Computed values

With mBEEF, we obtain for GeSi5C2 (space group Pmm2) (+1.2% uniaxial strain along [100]) an E_strained − E_unstrained of 1.614 meV atom⁻¹ and a uniaxial stress (+ tensile, − compressive) of 3.044 GPa.
With vdW-DF3-opt2, we obtain for Rb₂CdF₂Cl₂ (space group I4/mmm) (pressure: 3 GPa) a V/N of 21.7 Å³/atom.
As measured, unstrained MnCo2Ge (L21 Heusler, Fm-3m) has a band gap of 0 eV (metallic, no gap). With DFT-r2SCAN, we obtain for Heusler MnCo₂Ge (-4.5% (001) biaxial strain) a computed energy gap of 0.00 eV.
With DFT-r2SCAN, we obtain for Cd₂Mg₂S₃Se (space group Pmm2) an a-axis lattice constant of 4.133 Å, a cell length b of 4.142 Å, a length of lattice vector c of 11.60 Å, a density of 3.751 g/cm³, a mean nearest-neighbor separation of 2.495 Å and a minimum first-shell distance around Se of 2.555 Å.
With MS2, we obtain for LaSnC (space group P4/nmm) a density of states N(E) averaged over approximately EF ± 0.2 eV of 0.607 states/eV per atom.
Calculations on VRuCoSi₃ (space group R3m) (pressure: 6 GPa) with DFT-HSE06 yield a density of states N(E) averaged over approximately EF ± 0.2 eV of 0.380 states/eV per atom.
Calculations on Mg₄ZnS₄Se (space group R3m) with MACE-MPA-0 (machine-learned potential) yield a stiffness matrix element C44 of 17.46 GPa, a VRH Poisson's ratio of 0.336, a polycrystalline longitudinal sound velocity of 5.627 km/s, a transverse elastic wave velocity in the polycrystal of 2.795 km/s and a θD from elastic constants of 326.6 K.
Calculations on La₄Rh₄PbSi₃ (space group I4mm) with PET-MAD-S 1.6 (machine-learned potential) (remark: without LO-TO splitting) yield a top zone-centre optical mode of 294 cm⁻¹.
With DFT-PBEsol, we obtain for Fr2Li3Cl5 (space group C2/m) a computed energy gap of 4.79 eV.
Experiment gives unstrained ScS (Fm-3m) a band gap of 0 eV (a metal, no gap). Calculations on rock-salt ScS (space group Fm-3m) (+2.4% uniaxial strain along [110]) with DFT-HSE06 yield a computed energy gap of 0.00 eV.
Calculations on Mg2SnTe3 (space group P-3m1) with rev-vdW-DF2 yield a ΔHf of -0.58 eV/atom.
Calculations on HfTaGaC (space group P3̄m1) with PET-OMAD-S (machine-learned potential) yield a frequency of the lowest Γ-point optical mode (negative values denote imaginary frequencies) of 56.73 cm⁻¹.
Calculations on LaAuZn₂Sn (space group I4mm) with HISS yield a frequency of the lowest Γ-point optical mode (negative values denote imaginary frequencies) of 44.80 cm⁻¹.
With DFT-r2SCAN, we obtain for Sr₂PbO₄ (space group P2₁/m) an effective mass of electrons of 0.53 m₀.
Calculations on Cd₄HgS₄Te (space group Imm2) (-1% (001) biaxial strain) with DFT-HSE06 yield an a-axis lattice constant of 4.233 Å, a cell length b of 4.233 Å, a length of lattice vector c of 30.36 Å, a density of 5.532 g/cm³, a mean nearest-neighbor separation of 2.583 Å and a minimum first-shell distance around S of 2.555 Å.
Measurements on unstrained Ca (fcc, Fm-3m) find a resistivity of 3.6 μΩ cm (295 K) and a resistivity of 3.43 μΩ cm (273 K). With DFT-r2SCAN, we obtain for fcc Ca (space group Fm3̄m) (uniaxially strained by -1.5% along [111]) a phonon-limited in-plane resistivity ρab at 300 K of 6.372 μΩ-cm, a c-axis electron-phonon resistivity at 300 K of 5.997 μΩ-cm, an electron-phonon coupling constant λ of 0.129 and a 300 K electron mean free path of 22.11 nm.
Calculations on Sr₂ZnIn₃ (space group Cm) (with the lattice vectors of Sr₂MgIn₃) with TPSS yield a density of states N(E) averaged over approximately EF ± 0.2 eV of 0.396 states/eV per atom.
With DFT-HSE06, we obtain for HfMo₃Ga₂C₂ (space group P3m1) a computed energy gap of 0.00 eV.
Calculations on Sn₂GePb₉ (space group P3m1) with DFT-HSE06 yield a frequency of the lowest Γ-point optical mode (negative values denote imaginary frequencies) of 11.46 cm⁻¹.
With DFT-HSE06, we obtain for CrB-type YSi (space group Cmcm) (remark: without LO-TO splitting) a top zone-centre optical mode of 349 cm⁻¹.
Calculations on WMo₃Se₈ (space group P6̄m2) (uniaxially strained by +1.5% along [112̄0]) with r2SCAN+D3(BJ) yield a computed Eg (direct) of 1.316 eV.
With DFT-r2SCAN, we obtain for CuZn3Te4 (space group P-43m) (+2% biaxial strain in the (110) plane) (remark: without LO-TO splitting) a top zone-centre optical mode of 175 cm⁻¹.
With DFT-HSE06, we obtain for Y₂ScSi₆ (space group P6/mmm) a computed energy gap of 0.00 eV.
Calculations on Ag₆AsPS₈ (space group Pm) with DFT-PBEsol yield a frequency of the lowest Γ-point optical mode (negative values denote imaginary frequencies) of 27.59 cm⁻¹.
With DFT-r2SCAN, we obtain for Sr₂AgAu₃Al₆ (space group P6̄m2) a density of 7.177 g/cm³, a mean nearest-neighbor separation of 2.796 Å, an a-axis lattice constant of 5.653 Å, a length of lattice vector c of 8.659 Å, an avg. distance from Ag to its 6 NNs of 2.725 Å and an avg. distance from Au to its 6 NNs of 2.706 Å.
Calculations on Mg₄IrCuIn₂ (space group P6̄m2) with DFT-PBEsol yield a density of states N(E) averaged over approximately EF ± 0.2 eV of 0.368 states/eV per atom, a Voigt–Reuss–Hill shear modulus of 31.98 GPa, an isotropic Young's modulus in the Voigt–Reuss–Hill (VRH) scheme of 84.17 GPa, a stiffness matrix element C11 of 138.1 GPa, a stiffness matrix element C12 of 88.29 GPa and a stiffness matrix element C13 of 34.15 GPa.
With DFT-PBEsol, we obtain for Ga₄BSb₅ (space group R3m) a frequency of the lowest Γ-point optical mode (negative values denote imaginary frequencies) of 33.68 cm⁻¹.
With DFT-HSE06, we obtain for In5N2As3 (space group I-4m2) a ΔHf of -0.02 eV/atom.
Experiment gives unstrained CaO (Fm-3m) an electronic permittivity of 3.28 (square of refractive index). Experiment gives unstrained CaO (cubic, Fm-3m) a refractive index of 1.838 (at 589 nm, 298 K). Calculations on CaO (space group P6₃/mmc) (+1.5% (0001) biaxial strain) with DFT-r2SCAN yield a frequency of the lowest Γ-point optical mode (negative values denote imaginary frequencies) of 175.1 cm⁻¹, a ⟨ε∞⟩ of 3.582, a static refractive index n(0) averaged over directions of 1.893 and a refractive index difference ne − no of 0.018.
Calculations on AlGaN₂ (space group P4/mmm) (m/n superlattice, m = 1, n = 1) with DFT-PBEsol yield a lattice thermal conductivity (κxx + κyy + κzz)/3 at 300 K of 26.67 W/mK, a κL (⊥ c, 300 K) of 28.25 W/mK, a lattice thermal conductivity parallel to c (300 K) of 23.52 W/mK and a mean phonon thermal conductivity κph at 300 K, excluding phonon-isotope scattering of 26.83 W/mK.
With DFT-r2SCAN, we obtain for KNaLiVTe₄ (space group I4̄) an a-axis lattice constant of 7.800 Å, a length of lattice vector c of 9.096 Å, a density of 3.783 g/cm³ and a mean nearest-neighbor separation of 2.774 Å.
Experimentally, RbN3 (I4/mcm) has a formation enthalpy of -0.29 kJ/mol. Calculations on RbN3 (space group P4/mmm) with DFT-PBEsol yield a ΔHf of -0.22 eV/atom.